Computed values

PBE gives HgZn7Se7S [Pm, no. 6] a hole effective mass (harmonic mean over directions) of 0.243 m_e and an enthalpy of mixing ΔH_mix from the Pm end members HgZn7S8 and HgZn7Se8 of 2.982 meV per atom.

LDA gives a Ge4Si3C(010) slab [Cm, no. 8] (film thickness 5.6 Å) a D(E) averaged from about 0.2 eV below to about 0.2 eV above E_F of 0.132 states/eV per atom.

PBEsol predicts that a CaAl2Si2(11-20) slab [P-3m1, no. 164] (film thickness 4.1 Å) has an electron affinity χ of 3.70 eV.

MACE-MPA-0 (machine-learned potential) predicts that a hcp Cu(0001) slab [P6_3/mmc, no. 194] (film thickness 10.3 Å) has a surface energy per unit area of 1.22 J/m2. In the lab, Cu (Fm-3m) shows a mean surface energy of 1.67 J/m² (solid-vapour, used for boundary data at 1065 C).

PBE gives a LaLuO3(11-20) slab [P3m1, no. 156] (film thickness 7.5 Å) an avg. NN distance r_NN of 2.179 Å, a separation of the film's two opposite outermost atomic planes of 6.019 Å and a minimum interatomic distance of 2.107 Å.

PBEsol predicts that Mo substituting for Ta (site 2 of 2) in LaYTa2O8 [C2] (1 in 8) has a unit-cell edge length a of 7.059 Å, a b lattice parameter of 11.13 Å, a unit-cell edge length c of 5.086 Å, a ⟨d_NN⟩ (dopant site, 4-fold coordination) of 1.872 Å and a change in average atomic volume of -0.072 %.

PET-OMat-S (machine-learned potential) predicts that Sc3GaIn2N6 [Pm, no. 6] has a Debye temperature Θ_D from the average sound velocity of 523.0 K.

PET-OMat-S (machine-learned potential) gives the (001) surface of Ir2Co3 [Immm] (19.4 Å film) a surface energy per unit area of 2.58 J/m2.

HSE06@PBE predicts that a 2D slab of WSe2 has a calculated bandgap energy of 2.15 eV.

LDA predicts that a 2D slab of MoSeTe [P-3m1, no. 164] (4 monolayers) has an electron affinity χ of 4.69 eV.

CHGNet 0.3.0 (machine-learned potential) predicts that the (110) surface of anatase HfO2 [I41/amd] (7.0 Å film) has a surface energy per unit area of 1.55 J/m2.

PBEsol gives a TiSi(100) slab [Cmmm, no. 65] (film thickness 10.9 Å) a surface energy per unit area of 1.74 J/m2.

r2SCAN+rVV10 gives sulfur-site arsenic (As_S) in PdSeS [P2_1/c, no. 14] (substituted fraction x = 1/8) an energy of substitution of 0.15 eV.

PBEsol gives the (10-10) surface of IrCo3Ru2 [P-3m1] (9.1 Å film) a D(E) averaged from about 0.2 eV below to about 0.2 eV above E_F of 1.291 states/eV per atom, an electron spin polarization in an energy window around E_F of -25.11 % and a largest atomic spin magnetic moment of 1.771 Bohr magnetons.

PBEsol predicts that Cd3F2Br4 [I4/mmm, no. 139] has a one-third of the trace of the high-frequency dielectric tensor of 3.386.

PBE+D3(BJ) predicts that a chalcopyrite CuGaSe2(110) slab (film thickness 4.0 Å) (remark: doubtful: it includes the strain energy of another functional's geometry) has a surface energy per unit area of 0.51 J/m2.

r2SCAN gives Ta9Co2S6 [P-62m, no. 189] a V/N of 17.8 Å^3/atom.

SevenNet-0 (machine-learned potential) gives Zr2NbMn8Al [P3m1, no. 156] a bulk modulus of 170 GPa.

PBE+rVV10L gives a MgZr2O5(001) slab [Cmcm, no. 63] (film thickness 5.2 Å) an IP of 5.45 eV.

PBE gives NaAu [Pm-3m, no. 221] a V/N of 21.8 Å^3/atom.

PBEsol gives a neutral N vacancy (site 1 of 4) in InGa3N4 [P3m1] (32-atom cell) an average outward displacement of the defect's nearest neighbors of -0.031 Å and a greatest distance moved by any host atom of 0.140 Å.

PBE gives FeNi5O6 [C2/m, no. 12] (remark: not the ground state) a unit-cell edge length a of 15.57 Å, a b lattice parameter of 2.997 Å and a unit-cell edge length c of 5.195 Å.

PBE gives a GaAlO3(11-20) slab [R-3, no. 148] (film thickness 9.9 Å) a calculated bandgap energy of 2.18 eV. In the lab, GaAlO3 (alloy, R-3c) shows a band gap of 6.45 eV (film, XPS energy-loss onset).

PET-OMat-S (machine-learned potential) gives HfZr2N3 [P-3m1, no. 164] a V/N of 12.0 Å^3/atom.